Simulation summary

calcium lead tin oxide Ca₂PbSnO₆ (space group No. 146), spin-restricted
functional: r2SCAN
formation enthalpy: -2.2 eV atom⁻¹

copper beryllium aluminum selenide CuBe₂AlSe₄ (space group No. 31)
functional: r2SCAN
total magnetic moment per atom: 0.0 Bohr magnetons per atom

Y2ZnSe4 (space group Fd-3m)
functional: HSE06 with spin-orbit coupling
theoretical Eg: 0.9 eV

Fr₄SnTe₂Se (space group No. 8)
functional: r2SCAN+rVV10
formation enthalpy: -1.0 eV atom⁻¹

Cs2Bi2MnS5 (space group Pnma)
functional: r2SCAN+rVV10
total magnetic moment per atom: 0.0 Bohr magnetons per atom

Ba2(OH)4·3H2O (space group Pm)
functional: r2SCAN+rVV10
atomic volume: 10 Å³ per atom

potassium actinium tin oxide KAcSn₂O₆ (space group No. 121), gap: HSE06, wavelength: 589, thickness: 500
functional: an independent-particle absorption spectrum (r2SCAN+rVV10, shifted to HSE06's gap)
theoretical blueshift of the optical absorption onset from the electronic band gap: 0.63 eV
variation of the optical absorption onset with polarisation: 0.04 eV
absorption coefficient at 589 nm: 0.00 per μm
photovoltaic efficiency limit for an absorber thickness of 500 nm: 0.4 %
n(589 nm): 2.00
refractive-index anisotropy at 589 nm: 0.011

sodium cobalt hydride NaCoH₃ (space group No. 221)
functional: PBE
total magnetic moment per atom: 0.0 Bohr magnetons per atom

sodium fluoride NaF₃ (space group No. 12)
functional: r2SCAN
total magnetic moment per atom: 0.0 Bohr magnetons per atom

Na2CuNiCl6 (space group P21/c)
functional: r2SCAN+rVV10
crystal density: 3.22 g/cm3
formation energy with respect to competing phases: 43 meV/atom
E_coh per atom: 3.31 eV atom⁻¹

cesium lanthanum fluoride CsLaF₄ (space group No. 123)
functional: r2SCANh
formation enthalpy: -4.0 eV atom⁻¹

AlCmO₃ (space group No. 62)
functional: r2SCAN
theoretical min. direct gap: 4.02 eV

barium silver selenide BaAg₂Se₂ (space group No. 139)
functional: HSEsol
atomic volume: 24 Å³ per atom

magnesium molybdenum oxide Mg₂Mo₃O₁₁ (space group No. 143)
functional: r2SCAN
atomic volume: 21 Å³ per atom

CoWOF₆ (space group No. 44)
functional: PBE
theoretical Eg: 0.8 eV

sodium gallate (space group No. 227)
functional: r2SCAN
atomic volume: 10 Å³ per atom
measured: NaGaO2 (Pna21): volume 13.12 Å³/atom (diffraction)

SrEu(HF₂)₂F₂ (space group No. 99)
functional: r2SCAN+U, with Eu²⁺ and U = 5 eV
r2SCAN+U band gap including 4f electrons: 2.93 eV

Lu2MgS4 (space group Fd-3m)
functional: r2SCAN
formation enthalpy: -2.2 eV atom⁻¹

barium aluminum ruthenium oxide Ba₂AlRuO₆ (space group No. 225)
functional: r2SCAN
formation enthalpy: -2.5 eV atom⁻¹

barium mercury tin sulfide BaHgSnS₄ (space group No. 40)
functional: PBE
formation enthalpy: -0.9 eV atom⁻¹

calcium magnesium carbide CaMgC (space group No. 62)
functional: r2SCAN
formation enthalpy: 0.2 eV atom⁻¹

LiMnNiSi (space group F-43m)
functional: r2SCAN
formation enthalpy: -0.3 eV atom⁻¹

calcium iron sulfide CaFe₄S₂ (space group No. 136)
functional: r2SCAN
total magnetic moment per atom: 1.5 Bohr magnetons per atom

Li10Fe9O19 (space group P-1)
functional: r2SCAN+U
formation energy with respect to competing phases: 48 meV/atom